First-principles data

hcp Zn (P63/mmc) by PBE+D3, Reuss's bound, as under hydrostatic pressure => incompressibility 76 GPa; vs expt.: bulk modulus 72 GPa (293 K)
EuMnO3 (Pnma) by HSE06+D3, Reuss's bound, as under hydrostatic pressure => incompressibility 165 GPa; vs expt.: bulk modulus 170 GPa (orthorhombic perovskite, 300 K, synchrotron powder XRD in diamond anvil cell)
orthorhombic sodium nitrite (Imm2, no. 44) by HSE06+D3 => incompressibility 31 GPa; vs expt.: bulk modulus 21.9 GPa (single crystal, X-ray diffraction in a diamond anvil cell)
bismuthinite (bismuth trisulfide) by r2SCAN+D4, Reuss's bound, as under hydrostatic pressure => incompressibility 31 GPa; vs expt.: bulk modulus 36.6 GPa
alpha-quartz-type gallium orthoarsenate (P3121, no. 152) by rVV10 => incompressibility 38 GPa
PbF2 (Fm-3m) by optB88-vdW => incompressibility 73 GPa; vs expt.: bulk modulus 61.1 GPa (cubic, 300 K)
cubic cerium monosulfide (Fm-3m, no. 225) by vdW-DF2 => incompressibility 61 GPa; vs expt.: bulk modulus 82 GPa
delafossite palladium cobaltate (R-3m, no. 166) by HSE06+D3, Reuss's bound, as under hydrostatic pressure => incompressibility 239 GPa; vs expt.: bulk modulus 224 GPa (3-layer polytype, powder, high-pressure XRD to 10 GPa)
rhombohedral cuprous chromite (R-3m, no. 166) by optB86b-vdW, Reuss's bound, as under hydrostatic pressure => incompressibility 133 GPa; vs expt.: bulk modulus 156 GPa (delafossite, powder, 298 K, 3rd-order Birch-Murnaghan fit, high-pressure XRD)
CaTiSiO5 (C2/c) by B3LYP => incompressibility 130 GPa; vs expt.: bulk modulus 131.4 GPa (titanite A2/a, isothermal, high-pressure A2/a phase, fit to data above 3.6 GPa, K' fixed at 4, high-pressure X-ray diffraction)
monazite-type europium(III) phosphate by HSE06+D3 => incompressibility 132 GPa; vs expt.: bulk modulus 127 GPa (polycrystal)
skutterudite LaRu4P12 by PET-OMat, Reuss's bound at 300 K, on a structure that the potential relaxed and DFT didn't => incompressibility 150 GPa; vs expt.: bulk modulus 172 GPa (powder, high-pressure synchrotron XRD)
rocksalt rubidium fluoride (Fm-3m, no. 225) by BLYP => incompressibility 23 GPa; vs expt.: bulk modulus 27.3 GPa (NaCl type)
tetragonal CsPb2Br5 by LDA, Reuss's bound, as under hydrostatic pressure => incompressibility 19 GPa; vs expt.: bulk modulus 11.5 GPa (tetragonal layered, high-pressure diffraction)
portlandite hydrated lime by LDA, Reuss's bound, as under hydrostatic pressure => incompressibility 50 GPa; vs expt.: bulk modulus 37.8 GPa (powder, static compression)
orthorhombic osmium diboride (Pmmn, no. 59) by HSE06 => incompressibility 339 GPa; vs expt.: bulk modulus 365 GPa (X-ray diffraction under pressure)
orthorhombic cesium lead tribromide (Pnma, no. 62) by HSE06 => incompressibility 18 GPa; vs expt.: bulk modulus 15 GPa (orange 3D perovskite, single crystal, high-pressure single-crystal XRD)
rhombohedral praseodymium aluminate (R-3c, no. 167) by HSE06+D3 => incompressibility 216 GPa
orthorhombic BaV2O6·H2O (P212121, no. 19) by HSEsol, Reuss's bound, as under hydrostatic pressure => incompressibility 33 GPa
hexagonal tantalum diboride by HSE06+D3 => incompressibility 346 GPa; vs expt.: bulk modulus 336.3 GPa (AlB2-type hexagonal, powder, equation of state from high-pressure X-ray diffraction)
α-iron sesquioxide by optB88-vdW => incompressibility 175 GPa; vs expt.: bulk modulus 222 GPa (haematite, 298 K, isothermal, K' fixed at 4.53, X-ray diffraction)
gray arsenic (R-3m, no. 166) by PBEsol => incompressibility 57 GPa; vs expt.: bulk modulus 63.1 GPa (298 K)
gillespite (BaFeSi4O10) by PBE => incompressibility 82 GPa; vs expt.: bulk modulus 62 GPa (gillespite I (tetragonal), single crystal, isothermal, static compression)
rocksalt potassium chloride by r2SCAN0 => incompressibility 19 GPa; vs expt.: bulk modulus 18.1 GPa (295 K, Voigt-Reuss-Hill average of measured elastic constants)
alpha-calcium by revPBE => incompressibility 16 GPa; vs expt.: bulk modulus 18.4 GPa (0 K)
rhombohedral thallium arsenic selenide (R3m, no. 160) by revPBE, Reuss's bound, as under hydrostatic pressure (remark: it relaxed far from the starting structure) => incompressibility 2 GPa
monoclinic ZrO2 (P21/c) by revTPSS => incompressibility 161 GPa; vs expt.: bulk modulus 210 GPa (ZrO2 type, 7-coordinated)
Li2B4O7 (I41cd) by vdW-DF-cx, Reuss's bound, as under hydrostatic pressure => incompressibility 36 GPa
KF (Fm-3m) by PBE => incompressibility 29 GPa; vs expt.: bulk modulus 30.22 GPa (NaCl structure, ultrasonic)
B2 MgAg by PBEsol, Reuss's bound at 300 K, on the crystal relaxed again in that => incompressibility 67 GPa; vs expt.: bulk modulus 65.5 GPa (beta', single crystal, 300 K, from single-crystal elastic constants)
Os (P63/mmc) by PET-OMat, Reuss's bound at 300 K, on a structure that the potential relaxed and DFT didn't => incompressibility 376 GPa; vs expt.: bulk modulus 373 GPa (polycrystal, 298 K)
corundum-type titanium sesquioxide (R-3c, no. 167) by optB88-vdW => incompressibility 222 GPa; vs expt.: bulk modulus 208 GPa